Simulation summary

monoclinic Cd₃Zn₂STe₄ in Cm, No. 8 was studied in Stillinger-Weber (force field) (remark: without LO-TO splitting), where its maximum zone-center phonon frequency (no LO-TO splitting) equals 399 cm^-1.
Within r²SCAN, Heusler FeCo₂Ge in Fm3̄m, No. 225 (+1.6% axial strain in the [111] direction) is found to have a N(E) within ~0.2 eV of EF of 0.155 states/eV per atom, a mean Fermi velocity ⟨vF⟩ of 9.808 10⁵ m/s, a spin polarization ratio near the Fermi energy of 97.95 %, a maximum atom-resolved spin moment of 3.146 Bohr magnetons, a strain energy per atom of 2.883 meV per atom and a stress along the uniaxial loading direction (positive for tension) of 4.882 GPa.
Within r²SCAN, NaInAs2O7 in C2 (remark: doubtful) is found to have a hole eff. mass (directional harmonic avg.) of 3.232 m0.
In4GaP5 in I-4 was studied in r²SCAN+D3(BJ)-ATM, where its hole eff. mass (directional harmonic avg.) equals 0.187 m0.
Within r²SCAN+SOC, Rh2CuSn in P4/mmm is found to have an enthalpy of formation of -0.27 eV/atom.
ZrNi6Al in P4/mmm (+1.5% biaxial strain in the (110) plane) was studied in vdW-DF-cx, where its N(E) within ~0.2 eV of EF equals 0.771 states/eV per atom.
orthorhombic Ga₃AlAs₂Sb₂ in Pmm2, No. 25 was studied in HSE06, where its calculated band gap equals 0.84 eV.
Within PET-OMat-S (machine-learned potential), tetragonal RhPt₄Al₅ in P4/mmm, No. 123 is found to have an enthalpy of formation of -0.96 eV/atom.
Within AM05, tetragonal TiAg₂ in I4/mmm, No. 139 is found to have a N(E) within ~0.2 eV of EF of 0.704 states/eV per atom, a mean Fermi velocity ⟨vF⟩ of 2.213 10⁵ m/s, a spin polarization ratio near the Fermi energy of 10.82 % and a maximum atom-resolved spin moment of 0.373 Bohr magnetons.
Within HISS, D019 Fe₃Ga (+1.6% axial strain in the [0001] direction) is found to have a magnetization M of 2.22 μB/atom.
Within PET-MAD-S 1.6 (machine-learned potential), Rh3Ge2 in P-3m1 (remark: without LO-TO splitting) is found to have a maximum zone-center phonon frequency (no LO-TO splitting) of 262 cm^-1.
Within HISS, orthorhombic GeSi₃C₃Sn in Amm2, No. 38 is found to have a polycrystalline transverse sound velocity of 5.057 km/s and an elastic Debye temperature θD of 694.1 K.
Fr2Mn2BrCl5 in Amm2 (+2.4% uniaxial strain along [100], other dimensions held) was studied in RS-DDH (remark: not the ground state), where its calculated band gap equals 5.83 eV.
cubic FeGa in Pm3̄m, No. 221 was studied in PET-OMat-S (machine-learned potential), where its atomic volume equals 12.1 Å^3/atom. Experiment gives FeGa (R-3m) a volume of 13.33 Å³/atom (diffraction).
Within HSEsol, YPd2Sn in Fm-3m (at 7.5 GPa) is found to have a N(E) within ~0.2 eV of EF of 0.391 states/eV per atom and a mean Fermi velocity ⟨vF⟩ of 6.220 10⁵ m/s.
A15 Ti₃Pt was studied in r²SCAN+SOC, where its N(E) within ~0.2 eV of EF equals 1.178 states/eV per atom.
BeAg2SnS4 in I-42m was studied in HSE06, where its frequency of the lowest Γ-point optical mode (negative values denote imaginary frequencies) equals 54.43 cm^-1.
ScZr2N in Cmmm was studied in PET-MAD-S 1.6 (machine-learned potential), where its enthalpy of formation equals -1.02 eV/atom.
Within rMS-RPBEl, tetragonal Al₂CTe in I4̄2d, No. 122 is found to have a conduction-band effective mass of 0.29 m0.
Within HSE06, tetragonal CdZn₂STe₂ in I4̄m2, No. 119 (-1.5% axial strain in the [001] direction) is found to have a frequency of the lowest Γ-point optical mode (negative values denote imaginary frequencies) of 41.39 cm^-1.
tetragonal Hf₂CrRh in P4/mmm, No. 123 was studied in PET-OMat-S (machine-learned potential), where its enthalpy of formation equals -0.44 eV/atom.
Within r²SCAN, tetragonal YSi₂NbO₈ in I4̄m2, No. 119 is found to have a frequency of the lowest Γ-point optical mode (negative values denote imaginary frequencies) of 117.4 cm^-1, a κl,avg (300 K) of 13.21 W/(m·K), a phonon thermal conductivity κph in the plane normal to c at 300 K of 12.49 W/(m·K), a c-axis component of the lattice thermal conductivity tensor at 300 K of 14.63 W/(m·K) and an isotopically pure lattice thermal conductivity κ_pure at 300 K, averaged over x, y and z of 13.23 W/(m·K).
Within DD-RSH-CAM, SrLa2ZrO6 in R3 is found to have a calculated band gap of 7.00 eV.
Within HSE06, B4AlN2As3 in R3m (remark: doubtful) is found to have a calculated direct gap Eg,dir of 0.408 eV.